1. MgNi₂Ta [P4/mmm]: LDA volume 14.2 Å³ per atom
2. BaO₃Sb [R3̄]: GW (G0W0 from r²SCAN) calculated E_gap 1.73 eV [experiment: BaO3Sb (breathing-distorted cubic perovskite, Fm-3m): smallest direct gap = 2.54 eV (powder, 300 K, diffuse reflectance spectroscopy)]
3. InGa4P3Sb2 [R3m]: PBEsol frequency of the lowest Γ-point optical mode (negative values denote imaginary frequencies) 36.12 cm⁻¹
4. AgAsLi₂ [P6₃/mmc]: PBEsol volume 16.6 Å³ per atom
5. La₂O₅Se [Aem2]: SevenNet-l3i5+D3(BJ) (machine-learned potential) formation energy per atom -2.63 eV/atom
6. MgO₂ (magnesium peroxide) [Pa3̄], +3% [001] uniaxial strain: WC strain energy 5.319 meV per atom, uniaxial normal stress (compression negative) 5.697 GPa
7. ZrTaC2 [P-3m1]: OFR2 calculated E_gap 0.00 eV
8. As₂CaLaPd₂ [P3̄m1], +1.2% [112̄0] uniaxial strain: PET-OMat-S (machine-learned potential) (remark: without LO-TO splitting) ω_max(Γ) 206 cm⁻¹
9. AgCl₆IrK₂ [P3̄m1], +0.5% [11̄00] uniaxial strain: PBEsol calculated smallest valence-to-conduction band gap at the same k-point 1.856 eV
10. HfNbTa2Ge2 [Cmcm]: r2SCAN frequency of the lowest Γ-point optical mode (negative values denote imaginary frequencies) -42.89 cm⁻¹
11. AlAu₂Mg [Cm]: vdW-DF3-opt1 (remark: doubtful: it includes the strain energy of another functional's geometry) formation energy per atom -0.48 eV/atom
12. Ba₂KO₅Sb [Immm], using the KBa₂BiO₅ cell parameters: HSE06 calculated smallest valence-to-conduction band gap at the same k-point 3.745 eV
13. F₅PdRb₂ [P4/mmm]: BLYP calculated E_gap 0.00 eV
14. CSiSn₃ [R3m]: SevenNet-l3i5 (machine-learned potential) (remark: without LO-TO splitting) ω_max(Γ) 824 cm⁻¹
15. ordered Zr₀.₅Ti₀.₅O₂ [C2]: GW (G0W0 from PBE) calculated E_gap 4.30 eV [experiment: Zr0.5Ti0.5O2 (alloy, Pbcn): band gap = 3.65 eV (diffuse reflectance at room temperature)]
16. AgInY₂ [P4/mmm]: PBEsol formation energy per atom -0.46 eV/atom
17. Fr₂SSe₂ [Cmc2₁]: rMS-RPBEl (remark: doubtful: it relaxed to a cell whose proportions differ from the given one's by over 8%) volume 47.5 Å³ per atom
18. Cu₄FeS₄ [I4̄2m], at 4.5 GPa: PBEsol frequency of the lowest Γ-point optical mode (negative values denote imaginary frequencies) 77.44 cm⁻¹
19. PbSe₂ (lead diselenide) [I4/mcm]: PBEsol volume 26.2 Å³ per atom
20. LiPdSiY [F4̄3m]: AM05 formation energy per atom -0.73 eV/atom
21. GaAl2N3 [I4/mmm], -0.8% biaxial strain in the (001) plane: ωB97X calculated smallest valence-to-conduction band gap at the same k-point 10.15 eV [experiment: GaAl2N3 (alloy, P63mc): band gap = 4.87 eV (film, optical transmittance and reflectance)]
22. CaSb2ZrO6 [R3]: PBEsol frequency of the lowest Γ-point optical mode (negative values denote imaginary frequencies) 62.02 cm⁻¹, mean electronic dielectric constant ε_∞ 4.523, long-wavelength index of refraction (isotropic average) 2.127, n_e − n_o -0.108
23. AlInMgTe₄ [I4̄], +1% [100] uniaxial strain: HSE06 calculated E_gap 2.25 eV
24. BN₃Ti₄ [Pm3̄m]: PET-MAD-S 1.6 (machine-learned potential) volume 10.0 Å³ per atom